DFT results

With PBE0, we obtain for trigonal SnSi<sub>5</sub>Ge<sub>6</sub> (P3m1, No. 156) a calculated band gap of 0.77 eV.
Calculations on tetragonal GeAs<sub>2</sub>S<sub>2</sub>Te<sub>2</sub> (I-4m2, No. 119) with PBEsol yield a DOS near E<sub>F</sub> (about ±0.2 eV) of 0.322 states/eV per atom.
With PBEsol, we obtain for ZrTaAlC (P-6m2) (remark: doubtful: it includes the strain energy of another functional's geometry) an energy relative to the ordered P-3m1 structure of -36.64 meV per atom.
Calculations on TiTaC2 (P4/mmm) (+2% uniaxial strain along [100], other dimensions held) with PBEsol yield an average distance from each atom to its closest neighbor of 2.186 angstrom, a minimum first-shell distance around Ta of 2.186 angstrom and a longest Ta bond length in the first coordination shell of 2.212 angstrom.
With PBE, we obtain for tetragonal AlAsO<sub>4</sub> (I-4, No. 82) ((001) biaxial strain, ε<sub>∥</sub> = +1.6%, ε<sub>⊥</sub> = 0) an electron effective mass m* of 0.65 m_e.
Calculations on AgCl4In (C2/m) (+1.5% equibiaxial strain in (100)) with LDA (remark: without LO-TO splitting) yield a top zone-centre optical mode of 289 cm^-1.
With PBEsol, we obtain for rhombohedral ScAlO<sub>3</sub> (R3c, No. 161) (biaxial ε<sub>∥</sub> = -1.5%, (0001) plane) an ε(0) of 14.4.
With HSE06@PBE, we obtain for cubic ZnSO<sub>4</sub> (F-43m, No. 216) (under 3 GPa) a calculated direct gap E<sub>g</sub>,dir of 6.771 eV.
With PBE, we obtain for trigonal TiTaAlC (P-3m1, No. 164) (remark: doubtful: it includes the strain energy of another functional's geometry) a formation energy from the elements of -0.66 eV per atom.
Calculations on α-Ge<sub>3</sub>N<sub>4</sub> (+3.6% axial strain in the [0001] direction) with PBEsol yield an a of 8.155 angstrom, a c-axis lattice parameter of 6.163 angstrom, a crystal density of 5.125 g/cm3, an average distance from each atom to its closest neighbor of 1.842 angstrom, a minimum first-shell distance around Ge of 1.831 angstrom and a longest Ge bond length in the first coordination shell of 1.871 angstrom. Experiment gives unstrained Ge3N4 (α, P31c) a = 8.196, c = 5.93 Å and a density of 5.25 g/cm³.
With PET-OMat-S (machine-learned potential), we obtain for tetragonal In<sub>2</sub>AlAs<sub>3</sub> (I-4m2, No. 119) a formation energy from the elements of -0.30 eV per atom.
Calculations on trigonal WZr<sub>3</sub>S<sub>2</sub>Se<sub>6</sub> (P3m1, No. 156) (same cell size and shape as WMo<sub>3</sub>S<sub>2</sub>Se<sub>6</sub>) with rVV10 yield a DOS near E<sub>F</sub> (about ±0.4 eV) of 0.545 states/eV per atom.
Calculations on CdSnO2 (P4mm) (at 0.5 GPa) with r²SCAN+D3(BJ) (remark: without LO-TO splitting) yield a top zone-centre optical mode of 502 cm^-1.
With PBE, we obtain for tetragonal Ni<sub>3</sub>Cu (I4/mmm, No. 139) (+3% axial strain in the [110] direction) an a of 3.605 angstrom, a c-axis lattice parameter of 6.923 angstrom, a crystal density of 8.850 g/cm3, an average distance from each atom to its closest neighbor of 2.499 angstrom, a minimum first-shell distance around Ni of 2.499 angstrom and a longest Ni bond length in the first coordination shell of 2.584 angstrom.
Calculations on CdCl2-type NiCl<sub>2</sub> (R-3m, No. 166) (under 3 GPa) with rev-vdW-DF2 yield a largest on-site spin moment of 1.409 μB. Experiment gives NiCl2 (R-3m) at ambient pressure an ordered moment of 2.11 μB (for Ni).
Calculations on hexagonal NiO (P6<sub>3</sub>/mmc, No. 194) with r2SCAN yield a largest on-site spin moment of 1.545 μB. In the lab, NiO (Fm-3m) shows an ordered moment of 1.93 μB (for Ni).
With rSCAN, we obtain for a free-standing 2D crystal of GaTe an electron affinity χ of 3.75 eV.
With rigid-ion Morse (force field), we obtain for monoclinic ordered Mg<sub>0.5</sub>Zn<sub>0.5</sub>O (C2/m, No. 12) (under 7.5 GPa) a volume per atom of 8.9 Å^3/atom.
With PBEsol, we obtain for orthorhombic InGaPAs (Pmm2, No. 25) (+1.2% axial strain in the [010] direction) a calculated band gap of 0.00 eV.
Calculations on Na2TaNbO6 (Amm2) with PBE yield an a of 7.904 angstrom, a unit-cell parameter b of 5.637 angstrom, a c-axis lattice parameter of 5.687 angstrom, a crystal density of 5.450 g/cm3, an average distance from each atom to its closest neighbor of 2.039 angstrom and a minimum first-shell distance around Ta of 1.932 angstrom.
With MS2, we obtain for a free-standing 2D crystal of InGaSSe (remark: doubtful) an electron affinity χ of 4.49 eV.
With PET-OMAD-S (machine-learned potential), we obtain for orthorhombic TiNiGe (Pnma, No. 62) a volume per atom of 13.5 Å^3/atom.
Calculations on hexagonal Cs<sub>2</sub>Cd<sub>2</sub>Cl<sub>3</sub>Br<sub>3</sub> (P-6m2, No. 187) with PBE yield a formation energy from the elements of -1.46 eV per atom.
With rVV10, we obtain for CrNbS4 (P-6m2) (remark: doubtful) a formation energy from the elements of -0.91 eV per atom.
Calculations on Au (C2/m) with PBEsol yield a crystal density of 19.24 g/cm3, an average distance from each atom to its closest neighbor of 2.822 angstrom, an a of 5.065 angstrom, a unit-cell parameter b of 2.822 angstrom, a c-axis lattice parameter of 7.326 angstrom and a cell angle beta (conventional cell) of 103.2 °. Experimentally, Au (ccp, Fm-3m) has a density of 19.32 g/cm³ (293 K).
Calculations on AuVO2 (R-3m) with MACE-MPA-0 (machine-learned potential) yield a softest optical mode frequency at q = 0 (negative if unstable) of 25.66 cm^-1.
Calculations on trigonal ordered Ga<sub>0.75</sub>Al<sub>0.25</sub>As (P3m1, No. 156) (+0.75% axial strain in the [0001] direction) with PBEsol yield a volume per atom of 23.1 Å^3/atom.
Calculations on graphite (C) (P6<sub>3</sub>/mmc, No. 194) (biaxial ε<sub>∥</sub> = +3%, (0001) plane) with GFN1-xTB (tight binding) (remark: doubtful: differences from other cells or methods may come from unequal k-meshes, smearings or other settings) yield a softest optical mode frequency at q = 0 (negative if unstable) of -27.42 cm^-1.
With vdW-DF-cx, we obtain for rhombohedral Sb<sub>2</sub>S<sub>3</sub> (R-3m, No. 166) a C44 of 29.95 GPa and a Poisson's ratio ν<sub>H</sub> in the Hill approximation of 0.223.
Calculations on spinel MgRh2O4 (Fd-3m) with PBEsol yield a harmonic average of the effective mass of holes over crystal directions of 2.809 m_e.
With PET-OMat-S (machine-learned potential), we obtain for SrCaTiSnO6 (I-4) a volume per atom of 12.6 Å^3/atom.
Calculations on orthorhombic GeSc<sub>2</sub>Se<sub>2</sub>Te<sub>2</sub> (Imm2, No. 44) with optB88-vdW (remark: doubtful: so small a gap may close between the k-points) yield a calculated band gap of 0.09 eV.